First-principles data

Y2Zr11C12 (P-3)
functional: DFT-r2SCAN
V/N: 14 Å^3/atom

scandium hafnium tungsten nitride (Sc12Hf11WN24) (#187)
functional: DFT-r2SCAN
V/N: 11 Å^3/atom

Ga3Cl7 (Pna21)
functional: r²SCAN+rVV10
V/N: 26 Å^3/atom
measured: volume 27.80 Å³/atom (diffraction)

Co4BeGeB2 (#140)
functional: DFT-r2SCAN
V/N: 9 Å^3/atom

Li29MgZnO(CN2)15(NH2) (#8)
functional: r²SCAN+rVV10
V/N: 12 Å^3/atom

Cd3SiO4F2 (#36)
functional: DFT-HSE06
V/N: 13 Å^3/atom

Pd3Pt5Au4 (P-1)
functional: DFT-r2SCAN
V/N: 16 Å^3/atom

half-Heusler HfIrSb
functional: DFT-r2SCAN
V/N: 21 Å^3/atom

NaBaMnAlS4 (#82)
functional: DFT-HSE06
V/N: 24 Å^3/atom

copper cobalt telluride (Cu12Co2Te13) (#1)
functional: DFT-r2SCAN
V/N: 24 Å^3/atom

CuP15 (P21)
functional: HSEsol
V/N: 23 Å^3/atom

copper nickel vanadium oxide (CuNiVO4) (#91)
functional: r²SCAN+U
V/N: 10 Å^3/atom